Within r²SCAN, Cd₂Ga₆S₁₁ (space group C2) is found to have a formation energy per atom of -0.81 eV per atom.
Within r²SCAN, Ti2BN (space group P63mc) is found to have a formation energy per atom of -1.40 eV per atom.
TiCuAuIn (space group I4̄m2) was studied in HSE06, where its formation energy per atom equals -0.24 eV per atom.
Co₂Pt₃Ga (space group Immm) was studied in r²SCAN, where its formation energy per atom equals -0.35 eV per atom.
Within r²SCAN, Li₂Pt₂Ti₂O₉ (space group P1̄) is found to have a formation energy per atom of -1.96 eV per atom.
ZnInGaP₄H₄ (space group I4̄) was studied in HSE06, where its formation energy per atom equals -0.23 eV per atom.
Experimentally, GeS2 (P21/c) has a formation enthalpy of -125 kJ/mol (at 298 K, by fluorine bomb calorimetry). germanium disulfide (space group I2₁3) was studied in r²SCAN+rVV10, where its formation energy per atom equals -0.36 eV per atom.
Within r²SCAN, NaSr4GeSe4 (space group P-4) is found to have a formation energy per atom of -1.89 eV per atom.
K₂CdTe₂ (space group Ibam) was studied in r²SCAN+rVV10, where its formation energy per atom equals -1.02 eV per atom.
Within PBEsol, TaNbBC (space group Cmcm) is found to have a formation energy per atom of -0.74 eV per atom.
Within r²SCAN+rVV10, cadmium orthosilicate (space group R3̄) is found to have a formation energy per atom of -2.04 eV per atom.
Within r²SCAN, Y3BiO7 (space group Cmcm) is found to have a formation energy per atom of -2.99 eV per atom.
Within r²SCAN, Th₄C₃N (space group R3̄m) is found to have a formation energy per atom of -0.76 eV per atom.
Zr₃Ru₂Ag₂ (space group I4/mmm) was studied in r²SCAN, where its formation energy per atom equals -0.39 eV per atom.
TiNb2B6 (space group P6/mmm) was studied in r²SCAN, where its formation energy per atom equals -0.89 eV per atom.
Within r²SCAN, Sr₅Cu₆O₈ (space group Im3̄m) is found to have a formation energy per atom of -1.76 eV per atom.
Within r²SCAN, NaAgSi₂O₃Se₂ (space group P2) is found to have a formation energy per atom of -1.80 eV per atom.
Hf11Ti35AlSi (space group Pm) was studied in r²SCAN, where its formation energy per atom equals -0.01 eV per atom.
Within r²SCAN, HfMoO₅ (space group C2/c) is found to have a formation energy per atom of -2.75 eV per atom.
Cs6AlSb3 (space group P63/mmc) was studied in r²SCAN+rVV10, where its formation energy per atom equals -0.61 eV per atom.
Zn₄Ti₃Ge₃O₁₆ (space group P1̄) was studied in r²SCAN, where its formation energy per atom equals -2.24 eV per atom.
As measured, CaMoO4 (I41/a) has a formation enthalpy of -1546.8 kJ/mol (298 K). scheelite-type calcium molybdate (space group I4₁/a) was studied in r²SCAN+U, where its formation energy per atom equals -2.66 eV per atom.
AcNiBi₂ (space group P4/nmm) was studied in PBEsol, where its formation energy per atom equals -0.55 eV per atom.
Within r²SCAN, MoRu₇ (space group P6̄m2) is found to have a formation energy per atom of -0.04 eV per atom.
ordered Mg₀.₅Cd₀.₅Te (space group P4̄m2) was studied in r²SCAN+rVV10, where its formation energy per atom equals -0.77 eV per atom.
Within r²SCAN, AgCu₂TaTe₄ (space group P4̄2m) is found to have a formation energy per atom of -0.31 eV per atom.
Within PBEsol, Ce₃O (space group P4/nmm) is found to have a formation energy per atom of -1.39 eV per atom.
Within r²SCAN, ScGaB (space group P6̄m2) is found to have a formation energy per atom of -0.55 eV per atom.
Within r²SCAN, Ta4Fe2Al (space group P6/mmm) is found to have a formation energy per atom of -0.15 eV per atom.
SrCu₂O₄ (space group I4₁/a) was studied in r²SCAN+U, where its formation energy per atom equals -1.44 eV per atom.
Within r²SCAN, AcSb2 (space group P4/nmm) (no spin) is found to have a formation energy per atom of -0.83 eV per atom.
CuTaO₃ (space group Pnma) was studied in r²SCANh, where its formation energy per atom equals -2.25 eV per atom.